DFT results

compound  space group  system  measured  theory  remark  result
CuTaO₃  C2/m  -  CuTaO3 (R-3c): band gap 2.23 eV (powder, diffuse reflectance)  hybrid DFT (HSE06)  -  calculated direct band gap 2.93 eV
CaY₆Co₇C₇  P4₂/mmc  -  -  DFT (r2SCAN)  -  mean atomic volume 15 Å3/atom
W₄Tc  P4₂/mmc  -  -  DFT (r2SCAN)  -  magnetic moment per atom 0.0 μB/atom
Cr₂RuS₅  P2₁/c  -  -  r²SCAN+rVV10  -  mean atomic volume 16 Å3/atom
Au₄Bi₂S  Cmcm  -  -  r²SCAN+rVV10  -  mean atomic volume 22 Å3/atom
Mn₂F₅  Cmmm  -  -  r²SCAN+U  -  bulk modulus B 86 GPa
TiMn₂Rh  P4mm  -  -  DFT (r2SCAN)  -  maximum local magnetic moment 3.92 μB; saturation magnetisation μ_0M_s 0.42 T; absolute value of the spin polarization at EF 9 %; energy gain of the FM state over the most stable alternative spin configuration -207 meV per magnetic atom
CuZnV₂O₆  C2  -  -  r²SCAN+U  -  formation energy from the elements -2.0 eV/atom
ZnAl₂S₄  P1  -  -  DFT (r2SCAN)  -  magnetic moment per atom 0.0 μB/atom
BaSiN₂  Cmce  -  -  diffusion Monte Carlo on cohesion (with LDA's fixed nodes, against r²SCAN)  -  ΔE_coh (DMC − DFT) -0.04 eV/atom
Bi₃GaSe₆  Pm  -  -  r²SCAN+rVV10  -  mean atomic volume 29 Å3/atom
CaNiO₂  R3̄m  -  -  r²SCAN+U  -  magnetic moment per atom 0.0 μB/atom
Ru₂WO₆  P321  -  -  r²SCAN+U  -  crystal density 8.18 g/cm^3; ΔE vs. competing phases 53 meV/atom
TaCo3  Pmma  no spin  TaCo3 (Pm-3m): volume 12.36 Å³/atom (diffraction)  DFT (r2SCAN)  -  mean atomic volume 12 Å3/atom
SrCoAs₂O₇  P2₁/c  -  -  r²SCAN+U  the magnetic order is undecided  magnetic moment per atom 0.0 μB/atom
Ti₂Mn₃Al  P6₃/mmc  -  -  PBEsol with the coupling to phonons  -  γ 14.70 mJ/(mol K²)